Computed values

SevenNet-0 (machine-learned potential) run on Pt2NiFe2V [I4mm] finished: volume = 13.1 Å^3/atom
SevenNet-0 (machine-learned potential) run on BiSb3SeTe5 [Imm2] finished: volume = 32.3 Å^3/atom
EAM (force field) run on AgAu2 [Cmcm] finished: volume = 16.8 Å^3/atom
HISS run on Rh8MoTa [Cmmm] finished: volume = 14.0 Å^3/atom
PBEsol run on TlAcSe2 [R-3m] finished: volume = 32.9 Å^3/atom
PBEsol run on UNCl (uranium nitride chloride) [P4/nmm] finished: volume = 16.9 Å^3/atom; vs measured: volume = 17.97 Å³/atom (diffraction)
r²SCAN+D3(BJ) run on Pt2IrY3Mg3 [P-62m] finished: volume = 20.7 Å^3/atom
r²SCAN0 run on InLaCa2SeS3 [Pm] finished: volume = 26.3 Å^3/atom
PET-OMAD-S (machine-learned potential) run on La2Ir2AlGa2 [Cm] finished: volume = 20.2 Å^3/atom
PBEsol run on GaZnTi [P63/mmc] finished: volume = 14.8 Å^3/atom
PBEsol run on Ti4NbGa3 [I4/mcm] finished: volume = 16.0 Å^3/atom
r2SCAN run on AgBaSbSe3 [P21/m] finished: volume = 28.4 Å^3/atom
r²SCAN+rVV10 run on Ru3IrO8 [Immm] finished: volume = 10.4 Å^3/atom
PET-OMAD-S (machine-learned potential) run on Ca2NaNSe [P4/mmm] finished: volume = 20.2 Å^3/atom
PBEsol run on TaIrCu3Ni [R3m] finished: volume = 12.3 Å^3/atom
PBEsol run on ordered Sb2Se0.5Te2.5 [Imm2] finished: volume = 29.7 Å^3/atom